crystal  symmetry  system  functional  remark  result  measured
Y2O2.938Se0.062  Ia-3  random alloy  HSE06  -  calculated band gap 4.41 eV  -
chalcopyrite CuFeS2(101) surface  -  half a plane of S termination above Fe, S and Cu, from the bulk band edges  HSE06  -  ionization energy 6.79 eV  -
fluorite CaF2  -  Na replacing Ca complexed with O replacing F  r2SCAN  the host may rearrange around Na_Ca–O_F(+1)  transition level above valence band (+2/+1) -0.20 eV  -
Pr2Ni5B4(110) surface  C2/m  B termination above Ni  r2SCAN  -  surface energy 1.74 J/m2  -
B2 ScRu(110) surface  -  ScRu termination above ScRu  r2SCAN  -  work function 4.14 eV  -
LaFe2Si2(103) surface  I4/mmm  Fe termination above Si  r2SCAN  -  work function 3.65 eV  -
Y2ZnS4  Pnma  Al replacing Zn  r2SCAN with HSE06 band edges  -  zero phonon line (hole capture at charge 0) 3.22 eV; relaxation energy (hole capture at charge 0) 0.23 eV; emission peak if radiative (hole capture at charge 0) 3.00 eV; emission width at 300 K (hole capture at charge 0) 0.26 eV  -
BaZnO2  P3121  H interstitial, under the most favorable growth conditions for the defect  r2SCAN with HSE06 band edges  -  formation energy with Fermi level at valence band top (charge +1) -1.25 eV; formation energy with Fermi level at valence band top (charge -1) 4.26 eV  -
RbLaW2O8  C2/m  small electron polaron  r2SCAN  -  trapping energy 0.73 eV; level below conduction band 1.76 eV; distortion energy 1.03 eV; hopping barrier 0.33 eV  -
M-LiTa3O8  -  -  r2SCAN  -  volume 11.5 Å³/atom  volume = 11.41 Å³/atom (diffraction)
PdTeSe4  C2/m  -  HSE06  -  calculated layer band gap 0.48 eV  -
AgCr2Te4  Fd-3m  neutral Te vacancy, Te-rich  r2SCAN+rVV10  -  formation energy 2.12 eV  -